Computed values

## GeSi11 in C2, +0.75% shear strain between [100] and [010]
GFN1-xTB (tight binding) results
calculated energy band gap: 0.4 eV

## CaZrIr6Si4 in P6/mmm
DFT-PBE results
cell length a: 5.500 Å
length of lattice vector c: 7.415 Å
D_calc: 11.94 g/cm3
average nearest-neighbor distance: 2.551 Å
d_min(Si–first shell): 2.416 Å
longest Si–neighbour distance in the first coordination sphere: 2.466 Å

## Mg4S2SeTe in P3m1, biaxial ε∥ = -4.5%, (0001) plane
DFT-PBE results
remark: doubtful
static dielectric constant κ: 7

## ZnS in P3m1
DFT-r2SCAN results
atomic volume: 20 Å³/atom
measured: ZnS (4-layer polytype, P63mc): volume 19.81 Å³/atom (diffraction)

## PdAu7 in Fm-3m
EAM (force field) results
remark: without LO-TO splitting
maximum zone-center phonon frequency (no LO-TO splitting): 141 cm^-1

## InAlAsBi in Pmm2, +3.6% shear strain between [010] and [001]
RPBE results
calculated energy band gap: 0.0 eV

## BaCdAs2O7 in P-1, -1.5% biaxial strain in the (001) plane
DFT-PBEsol results
atomic volume: 14 Å³/atom

## W in Im-3m
rSCAN results
K0: 329 GPa
measured: bulk modulus 323 GPa (bcc)

## AgIn in P2/m
DFT-PBEsol results
calculated energy band gap: 0.0 eV

## K2CdCoP2 in Cmce
DFT-PBE results
magnetic moment per atom: 0.0 Bohr magnetons per atom

## InYAl2N4 in Pm
PET-OMat-S (machine-learned potential) results
K0: 138 GPa

## TaMo in Cmmm
PBE+SOC results
average DOS within approximately ±0.2 eV of the Fermi level: 0.716 states/eV per atom
mean Fermi velocity ⟨vF⟩: 6.450 10⁵ m/s